DFT results

| formula | space group | system | theory | result | expt. |
|---|---|---|---|---|---|
| GaAlPAs | P3m1 | - | PBEsol | lattice constant a 3.925 Å; lattice constant c 12.90 Å; density 3.909 g/cm³; mean distance to the nearest neighbour 2.395 Å; shortest distance from Ga to its first shell of neighbours 2.367 Å; longest distance from Ga to its first shell of neighbours 2.451 Å | - |
| NaCl-type rubidium iodide | - | - | GLLB-SC | hole mass (harmonic mean over directions) 1.411 m_e | - |
| GaAl5P2Sb4 | Cm | - | PET-OMat-S (machine-learned potential) | formation energy -0.23 eV/atom | - |
| Ta4Ru2C3N3 | P-62m | +3% (10-10) biaxial strain, out-of-plane dimension fixed | PBEsol | energy relative to the unstrained cell 44.49 meV/atom; mean in-plane stress, positive in tension 20.74 GPa | - |
| Si3Ge3N8 | R3 | under uniaxial strain of +4.5% in the [0001] direction, other dimensions fixed | PBEsol | mean distance to the nearest neighbour 1.790 Å; shortest distance from Si to its first shell of neighbours 1.766 Å; longest distance from Si to its first shell of neighbours 1.808 Å | - |
| boron nitride (BN) | P-6m2 | under 4 GPa | GW (G0W0@PBE) | theoretical band gap 5.94 eV | BN (P-6m2) at ambient pressure: optical gap = 6.04 eV (deep-UV cryogenic micro-photoluminescence of the exciton) |
| PbSO4 | Pmn21 | on the lattice of CdSO4 | PBEsol | hole mass (harmonic mean over directions) 0.645 m_e | - |
| PtNi2CuAl2 | P4mm | - | PET-OMat-S (machine-learned potential) | elastic constant C44 110.7 GPa; Poisson's ratio (Hill average) 0.365 | - |